Simulation summary

compound  space group  method  wavenumber of the strongest IR band [cm-1]  IIR of the most intense line [km/mol per formula unit]  volume-normalised total infrared band strength [km/mol per Å³]  maximum phonon frequency ω_max at the Gamma point (no NAC) [cm-1]  lab value
BiCdO2I  Amm2  r2SCAN+D4  292  1544  34.11  457  -
PSF3  Pnma, #62  r2SCAN+D4  949  502  13.84  1011  -
defect chalcopyrite Al2CdS4  -  r2SCAN+rVV10  427  905  18.53  453  highest zone-centre phonon 447 cm⁻¹ (at room temperature, by Raman scattering, on a single crystal)